crystal & space group & system & theory & result & experiment \\
\hline
defect chalcopyrite mercury gallium selenide & No. 82 & - & r2SCAN+rVV10 & cell length a 5.756 Å; cell parameter along the c axis 10.782 Å & a = 5.715, c = 10.78 Å (defect chalcopyrite, 298 K) \\
rock-salt sodium chloride & No. 225 & - & AM05 & cell length a 5.680 Å & a = 5.63 Å (NaCl type, 298 K) \\
PtS & P42/mmc & - & BEEF-vdW & cell length a 3.543 Å; cell parameter along the c axis 6.164 Å & a = 3.469, c = 6.109 Å (tetragonal, B17) \\
platinum diselenide & No. 164 & - & revPBE+D3 & formation energy from the elements -0.37 eV per atom & - \\
orthorhombic antimony selenide & No. 62 & structure from r2SCAN with the rVV10 vdW correction & r2SCAN+rVV10 with independent particles and HSE06's gap & ε$_{∞}$ 15.2 & electronic permittivity 13.7 (along a, 300 K, infrared reflectance) \\
yttrium hexaboride & No. 221 & - & revTPSS & shear modulus (isotropic average) 82.1 GPa; isotropic Young's modulus 213 GPa; isotropic Poisson's ratio 0.299; elastic stiffness c11 473 GPa; elastic stiffness c12 28.7 GPa; elastic stiffness c13 28.7 GPa & Young's modulus 383 GPa \\
Sr2YTaO6 & P21/c & - & r2SCAN+rVV10 & energy of cohesion 6.90 eV per atom & - \\
BGSe & No. 7 & - & r2SCAN-L & cell length a 7.711 Å; cell length b 6.603 Å; cell parameter along the c axis 14.896 Å; angle β between lattice vectors a and c 120.99 ° & a = 7.625, b = 6.511, c = 14.702 Å (X-ray diffraction, on the paper's own axes) \\
ZrMo$_{2}$ Laves phase & - & - & vdW-DF2 & shear modulus (isotropic average) 49.9 GPa; isotropic Young's modulus 136 GPa; isotropic Poisson's ratio 0.366; elastic stiffness c11 226 GPa; elastic stiffness c12 142 GPa; elastic stiffness c13 142 GPa & shear modulus 66.1 GPa (C15 Laves, polycrystal, sample with 5% Mo, corrected for porosity, ultrasonic pulse-echo) \\
KAg$_{2}$SbS$_{3}$ & No. 2 & - & HSE06+D3 & volume 23.4 Å³/atom & volume 24.70 Å³/atom (293 K, diffraction) \\
zircon-type ZrSiO$_{4}$ & - & - & DFT-PBE & bulk modulus B$_{0}$ 204 GPa & bulk modulus 227.9 GPa (zircon, single crystal, 298 K, adiabatic, nonmetamict) \\
alpha′-gallium(III) sulfide & No. 9 & - & PBE+D3 & calculated smallest direct gap 1.78 eV & band gap 2.8 eV \\
wurtzite aluminum nitride & No. 186 & - & DFT-r2SCAN & cell length a 3.105 Å; cell parameter along the c axis 4.975 Å & a = 3.112 Å (wurtzite) \\
tetrapotassium hexaniobate & No. 33 & - & DFT-PBE & formation energy from the elements -2.59 eV per atom & - \\
rubidium chlorate & No. 160 & - & DFT-PBE & volume 20.1 Å³/atom & volume 17.51 Å³/atom (diffraction) \\
B1 lithium chloride & - & - & vdW-DF2 & shear modulus (isotropic average) 19.6 GPa; isotropic Young's modulus 49.0 GPa; isotropic Poisson's ratio 0.250; elastic stiffness c11 49.9 GPa; elastic stiffness c12 24.0 GPa; elastic stiffness c13 24.0 GPa & shear modulus 19.3 GPa, Young's modulus 47.97 GPa (NaCl structure, polycrystal, 298 K, Voigt-Reuss-Hill average of single-crystal constants, from single-crystal elastic constants), Poisson's ratio 0.244 (single crystal, 300 K), C11 48.99 GPa (NaCl type, single crystal, 299 K, adiabatic), C12 23.1 GPa (single crystal, 295 K) \\